Calculated properties

crystal & symmetry & case & method & remark & result & lab value \\
\hline
hcp Y & - & - & revPBE+D3 & - & magnetization M 0.00 μ_B/atom & - \\
CeB4 & No. 127 & - & GGA-PBEsol & - & unit cell dimension a 7.128 Å; c-axis lattice parameter 4.042 Å & a = 7.21, c = 4.09 Å (D1e) \\
alpha-BeCl2 & Ibam & - & PET-MAD (a learned potential that was trained on r2SCAN), at its own relaxed structure and not DFT's & - & volume per atom 23.1 Å³/atom & volume 22.58 Å³/atom (diffraction) \\
Re2O7 & P212121 & - & revPBE+D3 & D3 may have made this false & calculated band gap 2.90 eV & - \\
YB6 & Pm-3m & - & r2SCAN+rVV10 & - & atomisation energy per atom 6.49 eV atom⁻¹ & - \\
beta-FeB & No. 62 & - & GGA-PBEsol & - & unit cell dimension a 5.318 Å; c-axis lattice parameter 3.955 Å & a = 5.51, b = 2.95, c = 4.06 Å (powder, room-temperature XRD, on the paper's own axes) \\
Sn2P2S6 & No. 7 & - & r2SCAN, corrected for spin-orbit coupling & - & formation energy per atom -0.41 eV atom⁻¹ & - \\
NiSO4 & No. 63 & - & r2SCANh & - & volume per atom 10.6 Å³/atom & volume 10.68 Å³/atom (diffraction) \\
C-type Dy2O3 & - & - & vdW-DF3-opt2 & - & formation energy per atom -3.80 eV atom⁻¹ & formation enthalpy -1860 kJ/mol \\
LiGdF4 & I41/a & - & PET-OMat, Reuss's bound at 300 K, on a structure that the potential relaxed and DFT didn't & - & bulk modulus K 69 GPa & bulk modulus 76 GPa (Birch-Murnaghan fit) \\
Tl2CeP2S7 & No. 14 & - & rVV10 & - & local spin moment on Ce 0.95 Bohr magnetons & - \\
LaB4 & P4/mbm & - & r2SCAN+D3 & - & volume per atom 11.1 Å³/atom & volume 11.21 Å³/atom (diffraction) \\
CaFeSi2O6 & No. 15 & - & BEEF-vdW & - & orientation-averaged shear modulus G 46.9 GPa; polycrystalline Young's modulus E 121 GPa; isotropic Poisson's ratio 0.292; elastic stiffness coefficient c11 195 GPa; elastic stiffness coefficient c12 77.2 GPa; elastic stiffness coefficient c13 59.0 GPa & shear modulus 61 GPa (hedenbergite) \\
Ag2VI3O11 & No. 61 & - & GGA-PBE & - & formation energy per atom -0.66 eV atom⁻¹ & - \\
palmierite-type Ba3V2O8 & - & - & PBEsol, harmonic, on the crystal relaxed again in that & without LO-TO splitting & top zone-centre optical mode 860 cm⁻¹ & - \\
beta-PbO2 & No. 136 & r2SCAN-optimized structure & RPA & - & atomisation energy per atom 3.58 eV atom⁻¹ & cohesive energy 970.7 kJ/mol (298.15 K, atomisation enthalpy at 298 K) \\